r2SCAN run on AgAlSb4O12 (space group P2/m), neutral F interstitial, 36-atom cell finished: near-Fermi-level density of states (DOS, window half-width ≈ 0.4 eV) = 0.140 states/eV per atom
HSE06@PBE run on HgZn3S4 (space group P-4m2), neutral sulfur-on-mercury antisite defect (S_Hg), biaxially strained by +1.2% in the (001) plane (ordered-cell indices), supercell of 32 atoms finished: calculated largest eigenvalue gap in the neighborhood of the Fermi level = 1.905 eV, calculated ε(lowest unoccupied) − ε(highest occupied) = 1.905 eV
PET-OMat-S (machine-learned potential) run on Pd (space group Fm-3m), neutral native palladium interstitial (Pd_i), 27-atom cell, chemical potentials of the pure elements finished: E_f = 5.29 eV
PBE run on GaAlN2 (space group P3m1), (11-20) face, 7.9 Å thick film finished: average nearest-neighbor distance = 1.873 Å, slab thickness d between the centres of the outermost atoms = 6.465 Å, minimum distance between any two atoms = 1.804 Å
MACE-MPA-0 (machine-learned potential) run on TlInTe5 (space group I-4) finished: cell volume per atom = 36.1 Å^3/atom
r2SCAN+D3(BJ) run on NbMoSSe3 (space group P3m1) (remark: doubtful) finished: near-Fermi-level density of states (DOS, window half-width ≈ 0.4 eV) = 0.359 states/eV per atom
PBEsol run on In9AlGa2N12 (space group P31m) finished: cell volume per atom = 14.3 Å^3/atom
PBEsol run on Al6As2PSb3 (space group Cm) finished: a = 7.205 Å, b-axis length = 12.48 Å, lattice constant c = 7.230 Å, D_calc = 3.834 g/cm^3, average nearest-neighbor distance = 2.480 Å, cell angle beta (conventional cell) = 109.4 deg
rVV10 run on W3MoSe8 (space group Imm2), indium-for-tungsten substitution (In_W) (site 2 of 2), 1-in-6 replacement finished: a = 3.431 Å, b-axis length = 26.05 Å, lattice constant c = 5.942 Å, mean distance between the dopant and its 6 nearest neighbours = 2.714 Å, ΔV_atom/V_atom = 3.543 %
r2SCAN run on Ta3WN4 (space group P-6m2), neutral tantalum-on-tungsten antisite defect (Ta_W), 32-atom supercell finished: avg. 1NN radial relaxation around the defect (+ outward, − inward) = 0.002 Å, largest host-atom relaxation distance = 0.016 Å
HSE06 run on Nb2O5 (space group Pbam), tin-for-niobium substitution (Sn_Nb), 1-in-8 replacement finished: calculated largest eigenvalue gap in the neighborhood of the Fermi level = 2.125 eV, calculated ε(lowest unoccupied) − ε(highest occupied) = 2.059 eV, total spin moment per cell = 1 μB, maximum spin magnetic moment on a single atom = 0.717 μB [measured: Nb2O5 (phase not stated): band gap = 3.4 eV (n-type)]
PBE run on MnCoAl2 (space group P4/mmm) finished: net spin moment = 0.37 μB/atom
r2SCAN run on La3TiO6 (space group P-62m) finished: a = 7.299 Å, lattice constant c = 4.384 Å, D_calc = 4.601 g/cm^3, average nearest-neighbor distance = 2.135 Å, avg. distance from Ti to its 3 NNs = 1.881 Å
optB88-vdW run on Hf6Zr8ON13 (space group P-1) finished: near-Fermi-level density of states (DOS, window half-width ≈ 0.4 eV) = 0.321 states/eV per atom
PBE run on Fe2GaN3 (space group Imm2), (010) surface, 4.7 Å film (remark: doubtful) finished: near-Fermi-level density of states (DOS, window half-width ≈ 0.2 eV) = 0.501 states/eV per atom
r2SCAN+D3(BJ)-ATM run on Zn5S3Se2 (space group R3m), (11-20) face, 5.8 Å thick film (remark: doubtful: it includes the strain energy of another functional's geometry) finished: specific surface energy = 0.61 J m⁻²
PBE run on Mg2Zn3O5 (space group R3m), neutral O vacancy (site 2 of 5), 30-atom cell, from the pure elements finished: E_f = 5.32 eV
PBE run on MnCoFe4O8 (space group F-43m) finished: near-Fermi-level density of states (DOS, window half-width ≈ 0.4 eV) = 0.716 states/eV per atom, spin polarisation in the vicinity of the Fermi level = -86.66 %, maximum spin magnetic moment on a single atom = 4.093 μB
PBEsol run on SnSi6Ge7 (space group R3), carbon-for-germanium substitution (C_Ge) (site 3 of 3), 1-in-21 replacement finished: a = 10.39 Å, lattice constant c = 9.634 Å, mean distance between the dopant and its 4 nearest neighbours = 2.046 Å, ΔV_atom/V_atom = -3.045 %
MACE-MPA-0+D3(BJ) (machine-learned potential) run on HgZnSTe (space group Pmm2), gallium-for-zinc substitution (Ga_Zn), 1-in-8 replacement finished: substitution energy E_sub = 0.47 eV
PBE run on corundum-type In2O3 (space group R-3c), (0001) surface, 9.8 Å film finished: specific surface energy = 1.04 J m⁻²
PET-MAD-S 1.6 (machine-learned potential) run on SnSiC2 (space group R3m), lead-for-silicon substitution (Pb_Si), 1-in-7 replacement finished: substitution energy E_sub = 2.95 eV
PBEsol run on Fe (space group Fm-3m), (110) surface, 4.8 Å film (remark: doubtful) finished: near-Fermi-level density of states (DOS, window half-width ≈ 0.2 eV) = 1.961 states/eV per atom
PBE+D3(BJ) run on Cd2Zn3S5 (space group R3m), (11-20) face, 3.9 Å thick film finished: E_vac − E_VBM = 6.10 eV
LDA run on PbCdTe2 (space group R-3m) (remark: doubtful: the average over energy may be far from the value at the Fermi level itself, and can even change the other way) finished: near-Fermi-level density of states (DOS, window half-width ≈ 0.4 eV) = 0.194 states/eV per atom
PBEsol run on Hf2TiVO8 (space group Cmm2) (remark: doubtful) finished: near-Fermi-level density of states (DOS, window half-width ≈ 0.4 eV) = 0.280 states/eV per atom, spin polarisation in the vicinity of the Fermi level = 96.73 %
r2SCAN run on Au5Sn (space group R32) finished: a = 5.132 Å, lattice constant c = 14.53 Å [measured: a = 5.092, c = 14.333 Å (diffraction)]
rev-vdW-DF2 run on Cr2SeTe (space group P4mm), ultrathin sheet, 1L (remark: doubtful) finished: near-Fermi-level density of states (DOS, window half-width ≈ 0.2 eV) = 0.762 states/eV per atom, spin polarisation in the vicinity of the Fermi level = 46.93 %
PBEsol run on Ti2CuAl (space group Pmmm) finished: a = 2.880 Å, b-axis length = 3.872 Å, lattice constant c = 5.279 Å
r2SCAN+rVV10 run on AlNbO4 (space group Pbcn), (010) face, 11.3 Å thick film finished: specific surface energy = 1.43 J m⁻²
r2SCAN run on Pb4S3O (space group Pm) (remark: doubtful: it includes the strain energy of another functional's geometry) finished: enthalpy of formation = -0.71 eV/atom
r2SCAN+SOC run on C15 Laves phase TaV2, neutral interstitial nitrogen atom (N_i), Ta-rich limit, 24-atom supercell (remark: doubtful: it includes the strain energy of another functional's geometry) finished: E_f = -2.01 eV